First-principles data

## tetragonal CsZnNbTe4 (cesium zinc niobium telluride) in No. 82
r2SCAN results
remark: without LO-TO splitting
highest zone-center phonon frequency: 269 cm-1

## Mo2Sb3O9(BO3) in P1
r2SCAN results
calculated Kane energy of the transition across the least direct gap: 0.06 eV

## Mg3ZnO4 in I4/mmm, temperature: 300, carriers: holes, doping: 19
r2SCAN's bands with HSE06's correction to the gap (without spin-orbit coupling) results
calculated band gap of the bands used: 4.40 eV

## tetragonal indium vanadate in No. 141
PBEsol results
volume: 12.2 Å³/atom
measured: InVO4 (Cmcm): volume 13.53 Å³/atom (diffraction)

## orthorhombic NbIrSi (niobium iridium silicide) in No. 62
r2SCAN results
reflectance at 58.4 nm by TDDFT: 28.2 %
reflectance at 30.4 nm by TDDFT: 2.85 %
depth of absorption at 58.4 nm by TDDFT: 8.3 nm
depth of absorption at 30.4 nm by TDDFT: 8.9 nm

## monoclinic bismuth tribromide in No. 12
r2SCAN+D4 results
holes' least distance to the next band, among the states near their edge: 0.00 eV
hole mass in the lightest direction: 1.54 mₑ
hole mass in the heaviest direction: 3.24 mₑ
holes' distance to the next band at their edge: 0.20 eV
mean hole mass within the layers: 2.83 mₑ

## Li2ZnZrO4 in I-4m2
r2SCAN results
net magnetic moment: 0.00 μB/atom

## cubic CsYSe2O6 in No. 205
r2SCAN results
net magnetic moment: 0.00 μB/atom